[HSE] Pb₄CdSe₂Te₃ in #160, on the lattice of Hg4CdSe2Te3: calculated energy gap = 0.6 eV
[B3LYP] ilmenite zinc tin trioxide, +2.25% shear strain between [11-20] and [0001]: calculated energy gap = 3.6 eV [measured: unstrained ZnSnO3 (R-3): optical gap = 3.7 eV (at an unstated temperature, by optical absorption)]
[HSE06+D3] As₂TeSeBr₂ in #6: calculated energy gap = 1.3 eV
[r²SCAN] NaP₃O₈ in #12: calculated energy gap = 5.5 eV
[evGW0@r2SCAN] C2H4N2O2 in P21/c: calculated energy gap = 6.7 eV
[HSE06+D3(BJ)] Ga₅Al₃Se₇S in #156, +3% shear strain between [11-20] and [0001]: calculated energy gap = 1.7 eV
[GGA-PBEsol] Fe14CoCd in Cmmm, +1.2% biaxial strain in the (001) plane: calculated energy gap = 0.0 eV
[MGGAC] Nb₁₅Co in #65: calculated energy gap = 0.0 eV
[rVV10] SrRuAs in #129: calculated energy gap = 0.0 eV
[r²SCAN] Ti₃VMo₄Pd₄ in #107: calculated energy gap = 0.0 eV
[revTPSS] PtNiCu2Al6 in P3m1, +1% biaxial strain in the (0001) plane: calculated energy gap = 0.0 eV
[r²SCAN] Mg₆TiO₈ in #225, +2% uniaxial strain along [001]: calculated energy gap = 4.1 eV
[HSE06+D3] C₁₆H₁₁ClO in #1: calculated energy gap = 3.2 eV
[PBEsol+D3] In3B2Sb3P2 in C2/m: calculated energy gap = 0.0 eV
[r2SCAN+rVV10] sulfur(VI) oxide (SO₃) in #114, at 2 GPa: calculated energy gap = 6.2 eV
[HSE] Hf12Te3S in P1, +1.2% biaxial strain in the (001) plane: calculated energy gap = 0.0 eV